First-principles data

- the reaction HCOOH* → COOH* + H* on Ir(111) precovered with 2.9 PF3 per nm², 1.03 nm² cell: rev-vdW-DF2 (remark: this method missed its lab check on clean surfaces' barriers; any barrier to entering the layer is left out) transition-state energy relative to the gas-phase reactant -0.15 eV
- solid Lu(C13H28N3)(C5H5)2 (C13H28N3 has SMILES CC(C)N=C([N-]C(C)C)N(C(C)C)C(C)C), hypothetical P21/c molecular crystal with 4 formula units in the primitive cell, packing taken from the Y analog: r2SCAN-D4//rev-vdW-DF2 (remark: the same calculation in rev-vdW-DF2 missed its lab check on differences between like compounds) sublimation energy excluding zero-point and thermal contributions 123.1 kJ mol⁻¹, subl. enthalpy (298 K, ΔE_static − 2RT approximation) 118.2 kJ mol⁻¹, D4 dispersion contribution to the static sublimation energy 84.8 kJ mol⁻¹
- TiC (Fm-3m), F trapped at a vacancy of C, F next to 6 Ti: DFT (r2SCAN) lowest of the three local vibrational mode energies of F (host atoms fixed) 37 meV, second-lowest of the three local vibrational mode energies of F (host atoms fixed) 37 meV, vibrational quantum hν of F in a rigid host (stiffest of three modes) 37 meV
- reaction Ni(acac)2(g) + SiH3N(CH3)2(g) → NiSi(s) + 2 Hacac(g) + CH3NCH2(g) + H2(g), Hacac: acetylacetone (enol), acac: acetylacetonate: rev-vdW-DF2 (remark: this method missed its lab check, putting depositions too far uphill) reaction energy without zero-point or thermal corrections -0.28 eV, reaction free energy at 200 °C with each gas at 1 bar -1.80 eV, reaction free energy at 300 °C with each gas at 1 bar -2.09 eV, reaction free energy at 400 °C with each gas at 1 bar -2.38 eV
- sinoite (Si2N2O), Cr on the Si site, charge -2, spin 2, about C1 symmetry, nucleus: Si with 1 O at 1.64 Å and 3 N at 1.65 to 1.74 Å, 2.97 Å from the atom with the most spin: PBEsol on HSE06 geometries N↑ − N↓ in the atom's Voronoi cell 0.020 electrons
- a-Ga-Zn-O (cation ratio Ga:Zn = 1:5), O atom (neighbours Zn at 1.90 Å (which has 3 O), Zn at 1.92 Å (3 O), Zn at 1.97 Å (4 O), Zn at 2.08 Å (4 O); 2.61 Å from the defect) at an O vacancy (charge +2; the missing O was bonded to 1 Ga and 3 Zn; nearest metals Zn at 2.3 Å, Zn at 2.4 Å, Ga at 2.7 Å, Zn at 2.7 Å and Zn at 3.2 Å), smeared by 1 eV, energy axis anchored to the peak position measured for ZnO: r2SCAN with half a core hole (remark: not checked against measurements; a learned potential made the glass) cross-section at the top of the only O K-edge NEXAFS peak 1.34 Mb
- HF attack on an Al(OH)F(H2O)-OAl(OH)2(H2O) cluster representing Al2O3 with Al–O bond rupture in aqueous medium, 3 additional explicit water molecules, 1 M etchant, pathway in which the metal first binds the incoming group: LC-ωPBE-D3(BJ)/SMD//B3LYP-D4 (remark: this method missed its lab check; the change with temperature is unreliable; the metal has fewer neighbors than in many solids, so may react far more easily than its film; the metal may hold too few waters; ωB97M-V's barriers on metals are below measured ones; forms with a further bridge, which can be much lower, were left out) base-10 logarithm of the per-bond Eyring rate in s⁻¹ at 80 °C and an etchant concentration of 1 mol L⁻¹ 5.1
- bixbyite Y2O3, Al on the Y site, charge +2, spin 1, on the Y site with 6 O at a mean 2.28 Å, about C2 symmetry, nucleus: Al with 4 O at 1.82 to 1.86 Å, part of the defect, 2.89 Å from the atom with the most spin: hybrid DFT (HSE06) (remark: the isotropic part lacks core polarization) ²⁷Al Fermi contact coupling A_iso -4.59 MHz, ²⁷Al dipolar hyperfine coupling b (A∥ = a_iso + 2b) 0.19 MHz
- hexagonal La2O3 (P-3m1), vacancy of O next to interstitial H, charge -3, spin 1, on the O site with 4 La at a mean 2.39 Å, about C3v symmetry, nucleus: La with 7 O at 2.37 to 2.79 Å, 3.87 Å from the atom with the most spin, mean of 3 alike: hybrid DFT (HSE06) (remark: hardly checked against measurements for such a metal; not fully relaxed; the orbital term is left out, and may be large; the isotropic part lacks core polarization) ¹³⁹La Fermi contact hyperfine coupling -0.03 MHz, anisotropic HF constant b of ¹³⁹La (defined by A∥ = a + 2b) 1.49 MHz
- amorphous In-Ga-Zn oxide (In:Ga:Zn = 2:3:1), Ga atom (bonded to 4 O; 3.90 Å from the defect) at interstitial H (charge -1; as a hydroxyl; nearest metals In at 2.6 Å, Ga at 2.8 Å, In at 2.9 Å, Ga at 3.0 Å and In at 3.1 Å): DFT (r2SCAN) (remark: such values missed their lab check; a learned potential made the glass; metals trap two of the electrons, and in HSE06 such forms are almost never as stable as charge +1; includes a lasting rearrangement of the glass) ⁷¹Ga C_Q 14.2 MHz, η (EFG) 0.31
- amorphous SiO_x network with stoichiometry x = 1.5 (represented by Si44O66), reaction Si-O + H2 → Si-H + H-O of one molecule with one Si-O bond, scission of a representative 1.6 Å bond, with 4 O around the attacked silicon and 2 Si subtending 156° at the leaving oxygen: transition-state theory on r2SCAN+rVV10 (remark: not checked against measurements; the glass is a bond-switching model; the attacked bond doesn't fully break; a higher saddle may lie on the way; no tunnelling or back reaction) decadic logarithm of the kinetic prefactor in s⁻¹ with the zero-point vibrational term at 900 °C 11.9
- hexagonal BN, interstitial H next to N on the B site, at the measured lattice, charge 0, spin 1/2, about Cs symmetry, nucleus: N with 1 N at 1.40 Å and 2 B at 1.44 to 1.48 Å, 1.4 Å from the atom with the most spin, mean of 2 alike: DD-PBE0 on HSE06 geometries a_iso(¹⁴N) -1.62 MHz, ¹⁴N dipolar HFCC A_dip (A∥ = A_iso + 2A_dip) 3.70 MHz, ¹⁴N NQCC 3.74 MHz, N↑ − N↓ in the atom's Voronoi cell 0.063 electrons
- (100) surface of polar orthorhombic (Pmn21) HfO2, Δμ_H2O = -1.0 eV (vs. the gas-phase H2O molecule, 0 K), most stable termination identified: r2SCAN+rVV10 (remark: this method missed its lab check) γ 1.19 J/m^2
- NH3-mediated hydrolytic cleavage of the Si–Si bond of the silicon model cluster SiH2F-SiH3 in water, extra explicit waters: 3, etchant: 1 M, mechanism: associative, path: alternative to the lowest found: DLPNO-CCSD(T)/CBS//B3LYP-D4 plus ωB97M-V/SMD solvation (remark: this method missed its lab check) Gibbs free energy barrier at 25 °C (largest rise from the reactants or any preceding minimum) 54.7 kJ mol⁻¹
- MoCo2B4 (Immm): RPBE unit-cell edge length a 3.0401 Å, b 3.0822 Å, unit cell dimension c 12.5071 Å; vs experimental value: a = 3.013, b = 3.072, c = 12.524 Å (single crystal, 293 K, single-crystal X-ray diffraction, on the paper's own axes)
- amorphous SiO2 with an orthorhombic Hf0.5Zr0.5O2(100) overlayer, O atom (bonded to 2 Zr at 2.08 to 2.41 Å and 2 Hf at 2.16 to 2.30 Å; 2.3 Å from the defect's centre; 5.2 Å into the orthorhombic Hf0.5Zr0.5O2 from the interface) at an O vacancy (charge +2; 4.5 Å into the orthorhombic Hf0.5Zr0.5O2 from the interface) in a stack: HSE06 ΔSCF (remark: atoms' shifts narrowly missed their lab check; one small model of the interface; the alloy is an ordered stand-in; includes a wider rearrangement of the stack) O 1s core-level binding energy shift, referenced to the mean line inside orthorhombic Hf0.5Zr0.5O2 without the defect 0.88 eV